Simulation summary

Calculations on Li₂BaSr₂Sc₂O₅Te₂ (space group I4/mmm) with DFT-r2SCAN yield a formation energy of -2.81 eV per atom.
Calculations on WTc₂Si (space group P4/mmm) with DFT-r2SCAN yield a formation energy of -0.29 eV per atom.
With DFT-r2SCAN, we obtain for Ir7Cu (space group Fm-3m) a formation energy of 0.08 eV per atom.
With DFT-r2SCAN, we obtain for TiV₂ZnC₂ (space group R3̄m) a formation energy of -0.60 eV per atom.
Calculations on Ca₂V₂O₇ (space group P1̄) with r²SCAN+rVV10 yield a formation energy of -3.05 eV per atom. In the lab, it shows a formation enthalpy of -3083 kJ/mol (298 K, Kubaschewski's thermochemical tables).
With r²SCAN+D4, we obtain for SbO2(OH) (space group P-1) a formation energy of -1.31 eV per atom.
Calculations on Ca₃Cd(O₂)₄ (space group P2) with DFT-r2SCAN yield a formation energy of -1.75 eV per atom.
With DFT-r2SCAN, we obtain for TlAgMgHgS₄ (space group I4̄) a formation energy of -0.57 eV per atom.
With r²SCAN+rVV10, we obtain for GaTi₄VO₁₂ (space group Pmma) a formation energy of -3.01 eV per atom.
With DFT-r2SCAN, we obtain for InNb₆O₅(BO₃)₂ (space group P3̄m1) a formation energy of -2.23 eV per atom.
Calculations on Rb4ZnTe5 (space group Ibam) with r²SCAN+rVV10 yield a formation energy of -0.89 eV per atom.
With DFT-r2SCAN, we obtain for ThSn₂O₆ (space group C2/m) a formation energy of -2.56 eV per atom.